Calculated properties

Within WC, hexagonal Na2S in P63/mmc (at 2 GPa) is found to have a hole eff. mass (directional harmonic avg.) of 0.543 m₀.
Within PW91, trigonal MnLi2N2 in P-3m1 is found to have a heat of formation of -0.67 eV per atom.
PbTi2SnS6 in P4/mmm was studied in MACE-MPA-0 (machine-learned potential), where its volume per atom equals 21.2 Å³/atom.
Within PET-MAD-S 1.6 (machine-learned potential), Ge3SSeTe in Cm is found to have a volume per atom of 24.6 Å³/atom.
tetragonal SnNaClBr2 in P4/mmm was studied in DFT (PBE), where its hole eff. mass (directional harmonic avg.) equals 0.059 m₀.
tetragonal LiPt4PBi2 in P4/mmm was studied in MACE-MPA-0 (machine-learned potential), where its heat of formation equals -0.24 eV per atom.
Within DFT (PBE), ScTaO4 in P-4m2 (remark: doubtful) is found to have a CBM effective mass of 0.69 m₀.
orthorhombic PtCoB2 in Amm2 (using the CoNiB2 cell parameters) was studied in DFT (PBE), where its average nearest-neighbor distance equals 1.911 angstrom and its mean Pt-site bond distance (CN = 7) equals 2.163 angstrom.
trigonal Sn5Li18Si3 in P3m1 was studied in PET-OMat-S (machine-learned potential), where its frequency of the lowest Γ-point optical mode (negative values denote imaginary frequencies) equals 27.79 cm-1.
MgGeN2 in P3m1 (+1.6% biaxial strain in the (0001) plane) was studied in GW (G0W0@PBE), where its theoretical minimum direct energy gap equals 0.755 eV. Experiment gives MgGeN2 (Pna21) a band gap of 4.28 eV (film, optical transmittance).
Within DFT-LDA, trigonal Sn7Cu3Ni4 in P3m1 is found to have a density of electronic states g(E) within roughly 0.4 eV on either side of the Fermi level of 0.743 states/eV per atom, a spin polarization near the Fermi level of -4.68 % and a maximum local spin moment of 0.100 μB.
Within DFT (PBEsol), PbSnSSe in R3m (remark: without LO-TO splitting) is found to have a top zone-centre optical mode of 185 cm-1.
orthorhombic Ga2In2SeTe3 in Fmm2 was studied in r²SCAN+rVV10, where its CBM effective mass equals 0.20 m₀.
Within PET-OMat-S (machine-learned potential), trigonal Hg3STe2 in P3m1 is found to have a bulk elastic modulus of 36 GPa.
ScLuAl2O6 in I-42m was studied in MACE-MPA-0 (machine-learned potential) (remark: without LO-TO splitting), where its top zone-centre optical mode equals 835 cm-1.
Within DFT (r2SCAN), monoclinic Ni8GeSi7 in Pm is found to have a density of electronic states g(E) within roughly 0.4 eV on either side of the Fermi level of 0.263 states/eV per atom.
Within DFT (PBE), cubic SnC7 in P-43m (using the GeC7 cell parameters) is found to have a CBM effective mass of 0.46 m₀.
rhombohedral SnCdSb2 in R3m (under biaxial strain of -4.5% in the (0001) plane) was studied in DFT (PBEsol), where its density of electronic states g(E) within roughly 0.2 eV on either side of the Fermi level equals 0.244 states/eV per atom, its mean Fermi velocity ⟨vF⟩ equals 5.767 10⁵ m/s, its ΔE vs. the undeformed cell equals 37.32 meV per atom and its mean biaxial stress (tension positive) equals -3.805 GPa.
Within DFT (r2SCAN), tetragonal WMgO4 in I41/amd is found to have a CBM effective mass of 1.67 m₀.
GeSi3 in R3m (+1.5% biaxial strain in the (0001) plane) was studied in GFN1-xTB (tight binding), where its volume per atom equals 23.0 Å³/atom.
Within DFT (PBE), trigonal Ag2BaS2 in P-3m1 is found to have a theoretical minimum direct energy gap of 0.967 eV.
monoclinic SnSi5C6 in Cm (under biaxial strain of -2.4% in the (001) plane) was studied in GFN1-xTB (tight binding), where its hole eff. mass (directional harmonic avg.) equals 1.256 m₀, its ΔE vs. the undeformed cell equals 16.70 meV per atom and its mean biaxial stress (tension positive) equals -9.840 GPa.
tetragonal Bi2SnTe4 in I-4m2 was studied in GFN1-xTB (tight binding), where its volume per atom equals 30.3 Å³/atom.
Within hybrid DFT (HSE06), orthorhombic VSe in Cmcm is found to have a maximum local spin moment of 2.369 μB.
Within HSEsol, rhombohedral Al3LuO6 in R3 (under uniaxial strain of +0.8% in the [1-100] direction) is found to have a theoretical band gap Eg of 6.55 eV.
monoclinic NbAlO4 in P21/c was studied in DFT (PBEsol), where its volume per atom equals 9.4 Å³/atom.
trigonal NbS2 in P-3m1 (at 8 GPa) was studied in rVV10 (remark: doubtful: it includes the strain energy of another functional's geometry), where its enthalpy relative to the trigonal prismatic 2H phase equals 10.56 meV per atom.
tetragonal Al3GaSb4 in P-4m2 (at 4 GPa) was studied in DFT-LDA, where its volume per atom equals 26.8 Å³/atom.
Within ADP (force field), hcp Zr ((0001)-plane biaxial strain: -3.6%, cell clamped out of plane) is found to have a frequency of the lowest Γ-point optical mode (negative values denote imaginary frequencies) of 83.07 cm-1.
Within revPBE, CuAu-I ordered InGaAs2 in P-4m2 (+0.75% biaxial strain in the (001) plane) is found to have a volume per atom of 27.4 Å³/atom.
A two-dimensional crystal of MgGeI4 (using the CdGeI4 cell parameters) was studied in WC, where its theoretical minimum direct energy gap equals 2.564 eV.
orthorhombic TbNdEuO4 in Pnma was studied in PBE+U, where its volume per atom equals 15.5 Å³/atom.